Calculated properties

Q: What does TM give for Zr₃Co₂Au [P4/mmm, no. 123]?
A: The net magnetic moment μ is 0.4 Bohr magnetons per atom.

Q: What does SG4 give for the (110) surface of Hf₂TaAu [P4/mmm, no. 123] (9.5 Å thick film)?
A: The work function is 4.1 eV.

Task: estimate the DFT (r2SCAN) result for ZnCr2Se4 [Fd-3m].
Answer: maximum local spin moment 3.097 μB
When it is measured, the ordered moment is 3 μB (for Cr, 4.2 K).

Q: What does hybrid DFT (HSE06) give for a neutral V_Pd center in MoPd₁₂ [Im-3, no. 204] (supercell size: 26 atoms, chemical potential limit: Pd-rich) (remark: doubtful: it includes the strain energy of another functional's geometry)?
A: The formation enthalpy is 1.4 eV.

Q: What does hybrid DFT (HSE06) give for Al₄Sb₃P [P-43m, no. 215]?
A: The theoretical largest Eg near the Fermi energy is 1.484 eV and the theoretical HOMO-LUMO gap is 1.484 eV.

Task: estimate the r²SCAN+rVV10 result for the (11-20) surface of Mo₂CrRuN₄ [P3m1, no. 156] (5.6 Å thick film).
Answer: work function 4.5 eV

Q: What does DFT (PBEsol) give for a neutral Oᵢ center in ε-Fe₃C (24 atoms per supercell)?
A: The D(E) averaged from about 0.4 eV below to about 0.4 eV above EF is 0.879 states/eV per atom, the spin polarisation near the Fermi level is -32.31 %, the total spin moment per cell is 31.12 μB and the maximum local spin moment is 1.877 μB.

Q: What does optPBE-vdW give for Ga2PbBr6 [R3]?
A: The formation energy is -1.1 eV/atom.

Q: What does DFT (r2SCAN) give for the (100) surface of Nb₆VPt [I4/mmm, no. 139] (11.4 Å thick film)?
A: The E_surf is 2.3 J m-2.

Q: What does DFT (r2SCAN) give for the (101) surface of W2Co [I4/mcm] (5.5 Å film)?
A: The D(E) averaged from about 0.2 eV below to about 0.2 eV above EF is 1.091 states/eV per atom.

Q: What does hybrid DFT (HSE06) give for a neutral V_Li center in CsLiMgS₂ [I-4m2, no. 119] (25 atoms per supercell)?
A: The theoretical largest Eg near the Fermi energy is 3.974 eV, the theoretical HOMO-LUMO gap is 0.195 eV, the total spin moment per cell is 1 μB and the maximum local spin moment is 0.175 μB.

Q: What does DFT (r2SCAN) give for Ga₄Al₂AsSb₅ [Cm, no. 8]?
A: The a-axis lattice constant is 7.442 angstrom, the unit-cell edge length b is 4.300 angstrom, the unit cell dimension c is 21.04 angstrom, the mass per unit volume is 5.014 g/cm^3, the avg. NN distance rNN is 2.608 angstrom and the average nearest-neighbor distance around As (CN = 4) is 2.553 angstrom.

Q: What does DFT (LDA) give for the (110) surface of half-Heusler TiRhSb [F-43m, no. 216] (10.7 Å thick film)?
A: The valence band maximum below the vacuum level is 4.5 eV.

Q: What does hybrid DFT (HSE06) give for the (010) surface of RaS₂ [C2/c, no. 15] (9.6 Å thick film)?
A: The electron affinity is 2.1 eV.

Q: What does DFT (LDA) give for the (101) surface of Ti₂Cr [I4/mmm, no. 139] (5.8 Å thick film) (remark: doubtful: it includes the strain energy of another functional's geometry)?
A: The E_surf is 2.6 J m-2.

Task: estimate the DFT (PBEsol) result for Mg₃Y₃PdCuAl [P3, no. 143].
Answer: D(E) averaged from about 0.4 eV below to about 0.4 eV above EF 0.740 states/eV per atom

Task: estimate the r²SCAN+rVV10 result for a Co_Fe center (8-fold site) in Fe₃Ni [P2/m, no. 10] (x_Co = 8.33%).
Answer: D(E) averaged from about 0.4 eV below to about 0.4 eV above EF 0.659 states/eV per atom, spin polarisation near the Fermi level -58.49 %, total spin moment per cell 35.53 μB and maximum local spin moment 2.908 μB

Task: estimate the hybrid DFT (HSE06) result for a neutral V_Cd center (site 1 of 2) in Cd₂Zn₂S₃Se [R3m, no. 160] (32 atoms per supercell).
Answer: theoretical largest Eg near the Fermi energy 1.929 eV, theoretical HOMO-LUMO gap 0.000 eV, total spin moment per cell 1.996 μB and maximum local spin moment 0.283 μB

Q: What does EAM (force field) give for TaTi2Fe [Ama2] (remark: doubtful: it relaxed to a cell whose proportions differ from the given one's by over 8%)?
A: The incompressibility is 145 GPa.

Q: What does DFT (r2SCAN) give for Cs₂KCr₃Te₆ [C2/m, no. 12]?
A: The net magnetic moment μ is 0.8 Bohr magnetons per atom.

Q: What does hybrid DFT (HSE06) give for the (100) surface of Pt₂Sn [I4/mmm, no. 139] (5.9 Å thick film) (remark: doubtful: it includes the strain energy of another functional's geometry)?
A: The E_surf is 1.4 J m-2.

Q: What does DFT (r2SCAN) give for the (10-10) surface of ZrPo [P63/mmc] (9.8 Å film)?
A: The work function is 3.7 eV.

Task: estimate the DFT (r2SCAN) result for the (110) surface of HfRuFeGa [F-43m, no. 216] (4.3 Å thick film).
Answer: work function 3.9 eV

Q: What does vdW-DF2 give for an In_Sn center in D019 Ti₃Sn (1 of 6 replaced)?
A: The D(E) averaged from about 0.4 eV below to about 0.4 eV above EF is 1.403 states/eV per atom.

Q: What does PET-MAD-S 1.6 (machine-learned potential) give for the (110) surface of Sc₄RhPd₃ [P4/mmm, no. 123] (4.5 Å thick film)?
A: The E_surf is 1.3 J m-2.

Q: What does DFT (r2SCAN) give for NaAgAl₂Se₄ [I-4, no. 82]?
A: The conduction-band effective mass is 0.20 m_e.

Q: What does hybrid DFT (HSE06) give for a Pb_Sr center in Sr₂SnO₄ [Cmce, no. 64] (1 of 8 replaced)?
A: The theoretical largest Eg near the Fermi energy is 4.143 eV and the theoretical HOMO-LUMO gap is 4.143 eV.
Experiment gives undoped Sr2SnO4 (Cmce) an optical gap of 4.6 eV (roughly, at an unstated temperature, by optical absorption).

Q: What does DFT (r2SCAN) give for a neutral V_Al center (next to 4 As) in Al₅As₃Se₃ [Pm, no. 6] (33 atoms per supercell)?
A: The average outward displacement of the defect's nearest neighbors is -0.075 angstrom and the maximum host-atom displacement is 0.128 angstrom.

Q: What does DFT (LDA) give for the (111) surface of VPd₃ [Pm-3m, no. 221] (8.9 Å thick film) (remark: doubtful)?
A: The work function is 5.2 eV.

Q: What does r²SCAN+rVV10+SOC give for NbPo₂H [R3m, no. 160]?
A: The theoretical direct band gap is 0.884 eV.

Q: What does DFT (PBEsol) give for a (110) film of VRu (about 8 Å thick, with Cu for the outermost Ru)?
A: The net magnetic moment μ is 0.6 Bohr magnetons per atom.

Task: estimate the PET-OMAD-S (machine-learned potential) result for the (110) surface of Zr₂NbRh [P4/mmm, no. 123] (11.6 Å thick film).
Answer: E_surf 1.7 J m-2